Formula; Space group; Case; Theory; Result; lab value
K2NiF4-type strontium orthostannate; I4/mmm; P = 1.5 GPa; hybrid DFT (HSE06); "lattice parameter a 4.042 Å; length of lattice vector c 12.57 Å; calculated density 5.786 g/cc; nearest-neighbor distance averaged over all atoms 2.136 Å; shortest Sr–neighbor distance in the first coordination shell 2.392 Å; longest center-to-vertex distance in the Sr coordination polyhedron 2.392 Å"; Sr2SnO4 (K2MgF4 type, I4/mmm) at ambient pressure: a = 4.037, c = 12.53 Å
monoclinic Mg₂Sc₂MnS₆; C2/m; -; DFT (r2SCAN); "lattice parameter a 6.343 Å; unit-cell edge length b 11.16 Å; length of lattice vector c 6.366 Å; calculated density 3.006 g/cc; nearest-neighbor distance averaged over all atoms 2.550 Å; conventional-cell β 109.0 °"; -
orthorhombic Mo₂Co₃Si₄; Imm2; +2.4% biaxial strain parallel to (001); DFT (r2SCAN); "lattice parameter a 3.939 Å; unit-cell edge length b 11.87 Å; length of lattice vector c 5.362 Å; calculated density 6.373 g/cc; nearest-neighbor distance averaged over all atoms 2.369 Å; shortest Mo–neighbor distance in the first coordination shell 2.377 Å"; -
monoclinic ZrSn₂S₄Se₂; Cm; +0.8% [010] uniaxial strain; HSE06+D3; "lattice parameter a 13.84 Å; unit-cell edge length b 3.733 Å; length of lattice vector c 9.044 Å; calculated density 4.566 g/cc; nearest-neighbor distance averaged over all atoms 2.568 Å; shortest Se–neighbor distance in the first coordination shell 2.647 Å"; -
hexagonal Mg₃S₂Se; P6₃mc; P = 2 GPa; DFT (r2SCAN); "lattice parameter a 4.043 Å; length of lattice vector c 19.46 Å; calculated density 2.604 g/cc; nearest-neighbor distance averaged over all atoms 2.441 Å; Mg-site bond length averaged over the 4 nearest neighbours 2.463 Å"; -
columbite-type stannic oxide; -; -; hybrid DFT (HSE06); "lattice parameter a 4.726 Å; unit-cell edge length b 5.742 Å; length of lattice vector c 5.232 Å; calculated density 7.051 g/cc; nearest-neighbor distance averaged over all atoms 2.032 Å; shortest Sn–X distance (X any atom) 2.032 Å"; "a = 4.714, b = 5.727, c = 5.214 Å (powder, X-ray diffraction, on the paper's own axes); SnO2 (cassiterite, P42/mnm): density 6.99 g/cm³ (gem-quality mineral)"
trigonal Zr₂CuAsP; P3m1; -; DFT (r2SCAN); "lattice parameter a 3.845 Å; length of lattice vector c 13.50 Å; calculated density 6.762 g/cc; nearest-neighbor distance averaged over all atoms 2.495 Å; shortest Cu–neighbor distance in the first coordination shell 2.221 Å; longest center-to-vertex distance in the Cu coordination polyhedron 2.227 Å"; -
V8Au; I4/mmm; +1% uniaxial strain along [001]; DFT (r2SCAN); "lattice parameter a 8.899 Å; length of lattice vector c 3.122 Å; calculated density 8.120 g/cc; nearest-neighbor distance averaged over all atoms 2.549 Å; shortest Au–neighbor distance in the first coordination shell 2.691 Å; longest center-to-vertex distance in the Au coordination polyhedron 3.122 Å"; -